DFT results

Formula	Space group	Case	Method	Remark	Result	measured
YSc2InN4	No. 8	-	SOGGA11	-	average volume per atom 12.5 Å^3/atom	-
Fe6GaTl	No. 123	-	GGA-PBEsol	-	bulk elastic modulus 180 GPa	-
bismuth tetroxide	No. 15	-	WC	-	computed E_g (direct) 1.260 eV	optical gap 2.0 eV (monoclinic, powder, UV-Vis diffuse reflectance)
LaCoRhPt3	No. 74	-	HSE	not the ground state	N(E) within ~0.4 eV of E_F 0.407 states/eV per atom; spin polarisation in the vicinity of the Fermi level -3.47 %; maximum site-projected spin moment 2.504 μB	-
Ni2AuZn	P4/mmm	-	HSE	doubtful: the cell isn't fully relaxed	formation energy from the elements -0.08 eV atom⁻¹	-
C14H10P4	No. 2	-	r²SCAN+D4	doubtful	harmonic mean of the directional hole effective masses 1.795 m₀	-
Ru3Co2Rh3	No. 25	strained +1.5% in shear between [010] and [001]	r²SCAN	-	average nearest-neighbour interatomic distance 2.591 angstrom; minimum first-shell coordination distance d_min of Co 2.573 angstrom; longest Co–neighbour distance in the first coordination sphere 2.699 angstrom	-
P2-NaCoO2	P63/mmc	-	GGA-PBEsol	-	average volume per atom 9.3 Å^3/atom	-
HfTi2N2	No. 71	-	GGA-PBEsol	without LO-TO splitting	highest-frequency Γ mode without LO–TO splitting 624 cm-1	-
Li2MnGeSe4	No. 121	spin-parallel state	GGA-PBEsol	-	average volume per atom 23.1 Å^3/atom	-
potassium dititanate	No. 12	-	HSE	-	computed band gap E_g 5.01 eV	-
La2NiGaO6	No. 12	spin-polarized, FM	GAM	-	net spin moment 0.10 μ_B/atom	-
cadmium zirconate	No. 62	at the lattice parameters of CaZrO3	B3PW91	-	computed band gap E_g 4.36 eV	-
hexagonal-diamond germanium	-	strained +4.5% in shear between [0001] and [1-100]	Tersoff (force field)	-	ΔE vs. the undeformed cell 7.596 meV atom⁻¹; shearing stress (τ) 2.368 GPa	-
ordered PbCd0.5Zn0.5Se2	No. 156	-	optPBE-vdW	doubtful: it includes the strain energy of another functional's geometry	formation energy from the elements -0.49 eV atom⁻¹	-
AgCdPS4	No. 82	-	r²SCAN	-	formation energy from the elements -0.45 eV atom⁻¹	-
Hf5Os4Co	P4/mmm	-	GGA-PBEsol	-	average volume per atom 16.4 Å^3/atom	-
V4Re5	No. 139	-	GGA-PBEsol	-	average volume per atom 13.7 Å^3/atom	-
AgNiRhCl6	No. 162	at the lattice parameters of KNiRhCl6	PBEsol+DMFT	-	maximum long-time d-shell magnetic moment in the paramagnetic phase 1.877 μB; maximum instantaneous local moment of a d shell 1.910 μB	-
Ni5Cu4In2Sb	No. 156	-	r²SCAN	-	average volume per atom 13.3 Å^3/atom	-
rhombohedral BFO	No. 161	+2% (11-20) biaxial strain	HISS	-	net spin moment 0.00 μ_B/atom	BiFeO3 (perovskite): saturation moment per atom 0.01 μB (in a saturating field, 5 K, weak ferromagnetism of canted antiferromagnet, epitaxial film, SQUID magnetometry)
BaPt	No. 194	-	HSE	-	average volume per atom 30.5 Å^3/atom	volume 30.01 Å³/atom (293 K, diffraction)
FeCo3Pd3	No. 160	-	MACE-MPA-0 (machine-learned potential)	-	average volume per atom 13.3 Å^3/atom	-
Nb2Re2STe7	P3m1	-	r²SCAN	doubtful	net spin moment 0.26 μ_B/atom	-